DFT results

- Al1 Ga3 In1 Sb5 [#44]: DFT (PBE) lattice parameter a 4.469 Å, b lattice parameter 4.471 Å, unit cell dimension c 31.38 Å, crystallographic density Dx 5.084 g/cm³, average nearest-neighbor distance ⟨dNN⟩ 2.717 Å, minimum first-shell coordination distance d_min of In 2.832 Å
- S2 Se3 Te3 Zr4 [#156]: rVV10 c33 36.90 GPa, c44 3.81 GPa, Hill-averaged Poisson ratio 0.369
- Sb1 Sc1 Se1 Te2 [#8]: PET-OMat-S (machine-learned potential) arithmetic mean of the Voigt and Reuss shear moduli 13.23 GPa, E_Hill 32.81 GPa, Hill-averaged Poisson ratio 0.240, polycrystalline longitudinal sound velocity 2.660 km/s, isotropic aggregate VS 1.556 km/s, Debye temperature (elastic) 164.5 K
- Ga1 S1, sheet: DFT (PBE) average two-dimensional elastic modulus E2D 78.12 N/m
- Hg2 Se3 Te1 Zn2 [#6]: DFT (PBEsol) minimum first-shell coordination distance d_min of Te 2.614 Å, d_max from Te to its first coordination shell 2.753 Å
- Hf1 O8 Si1 Zr2 [#166]: r2SCAN meta-GGA (remark: doubtful: it includes the strain energy of another functional's geometry) ΔEf -3.23 eV per atom
- Ca1 Cu1 Mg1 S3 [#190]: WC (remark: doubtful: it includes the strain energy of another functional's geometry) relative energy E_rel (reference: P-6 ordering) 29.23 meV atom⁻¹
- Br4 Si1 [#14]: PET-MAD-S 1.6+D3(BJ) (machine-learned potential) cell volume per atom 33.2 Å^3/atom [observed: volume 33.91 Å³/atom (147 K, diffraction)]
- Al4 Cu1 Ir1 [#123]: DFT (PBEsol) ΔEf -0.35 eV per atom
- Cl3 Cs2 I3 Rh1 [#160]: PW91 net magnetic moment μ 0.10 μ_B/atom
- As1 Mg1 P1 Si1 [#160]: rev-vdW-DF2 crystallographic density Dx 2.895 g/cm³, average nearest-neighbor distance ⟨dNN⟩ 2.365 Å, lattice parameter a 3.942 Å, unit cell dimension c 20.24 Å, first-shell ⟨d⟩ at the Mg site 2.492 Å
- SnSi5Ge6 [Pmm2]: DFT (PBEsol) ΔEf 0.04 eV per atom
- B2 AgCd: DFT (PBEsol) (remark: without LO-TO splitting) highest-frequency Γ mode without LO–TO splitting 157 1/cm
- Ag9 Au1 In2 [#65], [100] axis strained uniaxially by -1.6%: r2SCAN meta-GGA computed electronic band gap 0.00 eV
- monoclinic InSe [#12]: PBE+D3 (remark: doubtful: it relaxed to a cell whose proportions differ from the given one's by over 8%) arithmetic mean of the Voigt and Reuss shear moduli 17.04 GPa, E_Hill 42.71 GPa, Hill-averaged Poisson ratio 0.253
- La1 O12 Sb5 [#166], -1.2% (0001) biaxial strain: CHGNet 0.3.0+D3(BJ) (machine-learned potential) E_strained − E_unstrained 2.633 meV atom⁻¹, mean biaxial stress (tension positive) -2.530 GPa